First-principles data

| Formula | Symmetry | System | lab value | Method | Remark | Result |
|---|---|---|---|---|---|---|
| bismuth telluride chloride | P63mc, No. 186 | 2D sheet, 1 layer | - | PBE+D3(BJ) | - | enthalpy of formation -0.54 eV per atom |
| La2FeAlO6 | R-3 | neutral Fe vacancy, 40-atom cell | - | PBEsol | - | mean outward displacement of first-shell atoms from the defect site 0.104 Å; largest atomic shift in the host crystal 0.152 Å |
| BIr3Li3Zr2 | R3m, No. 160 | S at the B position, 1 in 4 | - | PBEsol | - | cell parameter a 5.697 Å; lattice parameter c 13.39 Å; average distance from the impurity site to the 6 nearest atoms 2.254 Å; volumetric strain based on volume per atom 1.393 % |
| Hf2Si3C5 | P3m1 | N substituting for C (site 5 of 5), 1 in 15 | - | PBE | doubtful | total spin magnetic moment of the cell 0.000 μB; largest local magnetic moment (spin contribution) 0.000 μB |
| Al7As3P3Sb | P1, No. 1 | - | - | PBE | - | enthalpy of formation -0.49 eV per atom |
| BiSbSc2Se4Te2 | Cm, No. 8 | 2D sheet, 1 layer | - | LAK | doubtful: it includes the strain energy of another functional's geometry | enthalpy of formation -0.90 eV per atom |
| InN4Sc2Y | I-4m2, No. 119 | (100) surface, 9.3 Å film | - | PET-OMAD-S (machine-learned potential) | - | surface energy 1.02 J/m^2 |
| AlInN4Sc2 | Pmmm, No. 47 | - | - | r2SCANh | - | calculated largest energy gap near the Fermi level 1.962 eV; calculated HOMO-LUMO gap 1.962 eV |
| Ti2Ag | I4/mmm | (110) surface, 4.0 Å film | - | PBE | - | calculated VBM–CBM gap 0.00 eV |
| MgCd3S2Se2 | Cm | (010) surface, 8.4 Å film | - | PBEsol | - | surface energy 0.40 J/m^2 |
| B2BrLaO4 | P-1, No. 2 | - | - | r2SCAN | - | cell volume per atom 14.1 Å3/atom |
| In4SSe3 | P3m1, No. 156 | Si at the In position (site 3 of 4), 1 in 16 | - | PBE+D3(BJ) | doubtful: the moment doesn't fit the electron count, so bands are partly filled on this k-mesh | total spin magnetic moment of the cell 0.781 μB; largest local magnetic moment (spin contribution) 0.051 μB |
| HfN2Nb | P-6m2, No. 187 | C at the N position, 1 in 18 | - | SevenNet-0 (machine-learned potential) | - | substitution energy E_sub 1.41 eV |
| Cu2HgSe4Si | C2, No. 5 | - | Cu2HgSe4Si (wurtz-stannite, Pmn21): density = 6.248 g/cm³ (300 K, X-ray) | PBE | - | cell parameter a 8.088 Å; b-axis lattice constant 11.47 Å; lattice parameter c 5.719 Å; density 5.942 g/cc; average nearest-neighbor distance 2.416 Å; mean bond length at the Hg site for 4-fold coordination 2.692 Å |
| Hg2Mg2S3Se | R3m, No. 160 | (11-20) surface, 8.4 Å film | - | PBE+D3(BJ) | doubtful: it includes the strain energy of another functional's geometry | surface energy 0.52 J/m^2 |
| YZrPt2 | Amm2 | (010) surface, 5.3 Å film | - | PW91 | - | work function φ 3.25 eV |
| Cu2SSe | P3m1, No. 156 | Sb at the Se position (site 3 of 3), 16.7% Sb | - | PBE+SOC | - | density of states within about 0.4 eV of the Fermi energy 0.346 states/eV per atom |
| Cl2HfP2Zr | Pm, No. 6 | 2D sheet, 1 layer | - | HSE06@PBE | doubtful | electron affinity χ 4.20 eV |
| Co | Fm-3m | (111) surface, 4.1 Å film | - | PBE | - | density of states within about 0.2 eV of the Fermi energy 0.810 states/eV per atom; spin polarization P close to the Fermi level -60.98 %; largest local magnetic moment (spin contribution) 1.695 μB |
| cadmium tin arsenide | R-3m, No. 166 | (11-20) surface, 4.0 Å film | - | LDA | - | valence band maximum below the vacuum level 5.11 eV |
| CrMo3N4 | P-3m1, No. 164 | vanadium at the Cr position, 1 in 4 | - | r2SCAN | doubtful | substitution energy E_sub -3.26 eV |
| BiCr2O6Sb | R3, No. 146 | - | - | PBE+U | - | net spin moment 0.60 μ_B/atom |
| NbTi | Cmmm, No. 65 | (100) surface, 8.1 Å film | - | rev-vdW-DF2 | - | density of states within about 0.2 eV of the Fermi energy 1.342 states/eV per atom |
| carbon | R-3m, No. 166 | 2D sheet, 3 layers | C (P63/mmc): work function = 4.8 eV (film, 7 layers, Kelvin probe force microscopy in ultra-high vacuum) | r2SCAN+rVV10 | doubtful | work function φ 4.33 eV |